Computed values

D022 Al$_{3}$V (space group I4/mmm) by MACE-MPA-0 (machine-learned potential) => mean atomic volume 14.2 Å^3/atom
CdSe$_{3}$Si (space group Cm), pressurized to 1.5 GPa by rVV10 => mean atomic volume 24.6 Å^3/atom
MoS$_{2}$Te$_{2}$Ti (space group P3m1) by rev-vdW-DF2 => mean atomic volume 22.0 Å^3/atom
ordered Al$_{0.25}$Ga$_{0.75}$N (space group P3m1), [11$\bar{2}$0] axis strained uniaxially by -0.75% by GFN1-xTB (tight binding) => mean atomic volume 12.8 Å^3/atom
ordered ZnS$_{0.25}$Se$_{0.5}$Te$_{0.25}$ (space group Pmm2), [100] axis strained uniaxially by +2% by vdW-DF-cx => mean atomic volume 23.3 Å^3/atom
delta-Al$_{3}$Pd$_{2}$ (space group P$\bar{3}$m1), -3% biaxial strain parallel to (11$\bar{2}$0) by PET-OMat-S (machine-learned potential) => mean atomic volume 15.7 Å^3/atom
Co$_{2}$Cs$_{2}$O$_{7}$Zn$_{4}$ (space group P4$_{2}$/mnm) by PBE+U => mean atomic volume 14.6 Å^3/atom
TiCrCN (space group P4/mmm) by MACE-MPA-0 (machine-learned potential) (remark: not the ground state) => mean atomic volume 8.9 Å^3/atom
C$_{3}$NbTaW (space group I4mm) by PET-OMat-S (machine-learned potential) => mean atomic volume 11.1 Å^3/atom
ordered CuCoP$_{0.5}$As$_{0.5}$ (space group P4mm) by PET-OMat-S (machine-learned potential) => mean atomic volume 12.3 Å^3/atom
TbNi4Tl2Si4 (space group I-42m) by DFT-PBE => mean atomic volume 16.4 Å^3/atom
ordered Sn$_{0.25}$Ge$_{0.25}$Si$_{0.5}$O$_{2}$ (space group P3), +1.6% biaxial strain parallel to (0001) by DFT-r2SCAN => mean atomic volume 18.3 Å^3/atom
WGe (space group P-6m2) by DFT-PBE => mean atomic volume 16.1 Å^3/atom
AgW$_{3}$ (space group P2/m) by EAM (force field) => mean atomic volume 16.7 Å^3/atom
Al$_{2}$LaO$_{6}$Y (space group R32), [0001] axis strained uniaxially by +2.4% by MACE-MPA-0 (machine-learned potential) => mean atomic volume 11.0 Å^3/atom
Mn$_{3}$Na$_{2}$O$_{4}$ (space group C2/c) by PBE+U => mean atomic volume 13.8 Å^3/atom
GdScO3 (space group Pnma), -1.5% biaxial strain in the (001) plane by SevenNet-0 (machine-learned potential) => mean atomic volume 12.6 Å^3/atom [measured: unstrained GdScO3 (Pnma): volume 12.47 Å³/atom (diffraction)]
BiO$_{8}$V$_{2}$Y (space group I$\bar{4}$m2) by CHGNet 0.3.0 (machine-learned potential) => mean atomic volume 14.4 Å^3/atom
GeHfN$_{8}$Si$_{4}$ (space group Pm) by DFT-PBEsol => mean atomic volume 11.7 Å^3/atom
ordered SrHf$_{0.5}$Ti$_{0.5}$O$_{3}$ (space group I4/m) by SevenNet-l3i5+D3(BJ) (machine-learned potential) => mean atomic volume 12.8 Å^3/atom
ordered Cd$_{0.5}$Zn$_{0.5}$Sn$_{2}$O$_{5}$ (space group Amm2), +2% biaxial strain parallel to (010) by DFT-r2SCAN => mean atomic volume 13.9 Å^3/atom
Cs$_{3}$CuF$_{5}$ (space group P4/mbm) by DFT-r2SCAN => mean atomic volume 22.4 Å^3/atom
Co$_{3}$Ir$_{3}$MoTi (space group P$\bar{4}$m2), -1% biaxial strain parallel to (001) by LAK => mean atomic volume 13.2 Å^3/atom
hexagonal Si$_{2}$W by DFT-r2SCAN => mean atomic volume 13.3 Å^3/atom [measured: Si2W (I4/mmm): volume 13.48 Å³/atom (diffraction)]